Formula, Symmetry, System, Functional, Remark, Surface energy per unit area [J/m2], experiment
NiAs-type chromium monotelluride, -, "(10-10)-oriented surface, 14.0-Å-thick slab", CHGNet 0.3.0 (machine-learned potential), -, 0.15, -
monoclinic CoPtNi2Si4, P21/m, "(100)-oriented surface, 7.7-Å-thick slab", optB86b-vdW, doubtful: it includes the strain energy of another functional's geometry, 1.90, -
hcp metallic lead, P63/mmc, "(0001)-oriented surface, 8.8-Å-thick slab", GGA-PBE, doubtful: it includes the strain energy of another functional's geometry, 0.39, "Pb (fcc, Fm-3m): mean surface energy 0.56 J/m²"
ScInO3, R-3, "(0001) surface, 4.8 Å film", LDA, doubtful: it includes the strain energy of another functional's geometry, 1.39, -
TaAl, R-3m, "(10-10) surface, 4.2 Å film", PET-OMat-S (machine-learned potential), -, 1.77, -
tetragonal Fe2B (diiron boride), I4/mcm, "(101)-oriented surface, 6.3-Å-thick slab", MACE-MPA-0 (machine-learned potential), -, 2.75, -
RuO2, P42/mnm, "(001) surface, 7.8 Å film", GGA-PBEsol, doubtful: it includes the strain energy of another functional's geometry, 1.95, -
orthorhombic KC, Immm, "(100)-oriented surface, 4.7-Å-thick slab", PBE+D3(BJ), doubtful: it includes the strain energy of another functional's geometry, 0.37, -
monoclinic InAl3As4, Cm, "(010)-oriented surface, 6.1-Å-thick slab", MACE-MPA-0 (machine-learned potential), -, 0.58, -
δ-titanium mononitride, -, "(110)-oriented surface, 17.8-Å-thick slab", MACE-MPA-0 (machine-learned potential), -, 2.58, -
corundum-type indium sesquioxide, R-3c, "(0001)-oriented surface, 9.8-Å-thick slab", PBE+D3(BJ), -, 1.34, -
hcp Ag, P63/mmc, "(11-20) surface, 4.3 Å film", PET-OMat-S (machine-learned potential), -, 0.85, Ag (Fm-3m): mean surface energy 1.14 J/m² (crystal-vapour)
Cd3HgZnTe5, Cm, "(010) surface, 9.1 Å film", GGA-PBEsol, -, 0.25, -
cubic aluminum antimonide, -, "(110)-oriented surface, 19.8-Å-thick slab", GGA-PBE, -, 0.55, -
CuPt-ordered Ga2AsSb, R3m, "(11-20)-oriented surface, 8.3-Å-thick slab", r²SCAN+D3(BJ), doubtful: it includes the strain energy of another functional's geometry, 0.70, -
body-centered cubic molybdenum, -, "(111)-oriented surface, 12.8-Å-thick slab", CHGNet 0.3.0 (machine-learned potential), -, 2.40, Mo (Im-3m): mean surface energy 3 J/m²
rhombohedral SnGeSeTe, R3m, "(11-20)-oriented surface, 6.4-Å-thick slab", GGA-PBE, -, 0.31, -
CeAuSb2, P4/nmm, "(100) surface, 8.8 Å film", PET-OMat-S (machine-learned potential), -, 0.70, -
trigonal In2GaPAs2, P3m1, "(11-20)-oriented surface, 6.3-Å-thick slab", PET-OMat-S (machine-learned potential), -, 0.47, -
In3AlGaN2As3, Cm, "(010) surface, 7.8 Å film", GGA-PBE, -, 0.39, -
Al5AsSb4, R3m, "(11-20) surface, 6.4 Å film", GGA-PBE, doubtful: it includes the strain energy of another functional's geometry, 0.57, -
tetragonal HfZrCN, P4/mmm, "(110)-oriented surface, 9.2-Å-thick slab", RPBE, doubtful: it includes the strain energy of another functional's geometry, 1.24, -
orthorhombic InGaAlSb3, Imm2, "(010)-oriented surface, 8.9-Å-thick slab", GGA-PBEsol, -, 0.52, -
monoclinic SnSi3CGe3, Cm, "(010)-oriented surface, 11.4-Å-thick slab", GGA-PBEsol, -, 1.11, -